DFT results

## CsLiTeBrCl5 (space group P1)
GGA-PBEsol results
arithmetic mean of the Voigt and Reuss shear moduli: 4.28 GPa
Young's modulus (Voigt–Reuss–Hill average): 11.51 GPa
largest normal-mode wavenumber at the simulation cell's Brillouin-zone center: 301.3 cm^-1
ΔH_mix relative to CsLiTeCl₆ (P312) and CsLiTeBr₆ (P312): -0.974 meV/atom
Voigt-Reuss-Hill Poisson ratio ν_VRH: 0.343
longitudinal wave velocity of the polycrystalline aggregate: 2.476 km s⁻¹

## InCu₂Rh₃ (space group P4/mmm, tetragonal)
PET-OMat-S (machine-learned potential) results
arithmetic mean of the Voigt and Reuss shear moduli: 55.50 GPa
Young's modulus (Voigt–Reuss–Hill average): 150.2 GPa
elastic modulus C11: 194.3 GPa
elastic modulus C12: 158.9 GPa
elastic modulus C13: 149.7 GPa
elastic modulus C33: 228.0 GPa

## CoSb₂ (cobalt diantimonide) (space group I4/mcm, tetragonal)
MACE-MPA-0 (machine-learned potential) results
arithmetic mean of the Voigt and Reuss shear moduli: 26.09 GPa
Young's modulus (Voigt–Reuss–Hill average): 72.54 GPa
elastic modulus C11: 171.4 GPa
elastic modulus C12: 86.92 GPa
elastic modulus C13: 79.91 GPa
elastic modulus C33: 156.7 GPa

## Ta2AlC (space group R-3m)
PET-MAD-S 1.6 (machine-learned potential) results
arithmetic mean of the Voigt and Reuss shear moduli: 102.0 GPa
Young's modulus (Voigt–Reuss–Hill average): 251.8 GPa
elastic modulus C11: 315.4 GPa
elastic modulus C12: 90.79 GPa
elastic modulus C13: 95.83 GPa
elastic modulus C33: 237.4 GPa
lab value: Ta2AlC (211 MAX phase, P63/mmc): shear modulus = 121 GPa; Ta2AlC (P63/mmc): Young's modulus = 292 GPa (polycrystal, experiment)